Computed values

According to HSE06, GeMnO2 (Cmc2_1) (biaxially strained by -1% in the (010) plane) has a net moment of 0.00 μB per atom.
At the HSE06 level, CrNTi2 (P6_3/mmc) shows a net moment of 0.63 μB per atom.
Experiment gives unstrained MnB (Cmcm) a saturation moment per atom of 0.77 μB (10 K, vibrating-sample magnetometry). At the LDA level, MnB (Cmcm) (+1.6% biaxial strain in the (010) plane, other dimensions held) (remark: doubtful: the pseudopotential, basis or grid may have caused an error) shows a net moment of 0.92 μB per atom.
At the PBEsol+SOC level, NpP (P63/mmc) shows a net moment of 1.62 μB per atom.
At the HSE06 level, Ba3FeO9Sn2 (P-3m1) (at p = 5 GPa) shows a net moment of 0.27 μB per atom.
At the TM level, Cs2UBr6 (cesium hexabromouranate(IV)) (Fm-3m) shows a net moment of 0.22 μB per atom.
At the WC level, NaSe2Tb (R-3m) shows a net moment of 1.50 μB per atom.
According to r2SCAN, S2Se4V3 (P3m1) has a net moment of 0.32 μB per atom.
At the HSE06 level, CdFe5 (Cmmm) (at the lattice parameters of Fe5Zn) shows a net moment of 2.34 μB per atom.
According to LDA, Cl5Cs3Mn (I4/mcm) has a net moment of 0.56 μB per atom.
According to PBEsol+SOC, CoSi2TaZr (I-4m2) has a net moment of 0.31 μB per atom.
According to PBEsol, CaFeO6RaSr (F-43m) has a net moment of 0.40 μB per atom.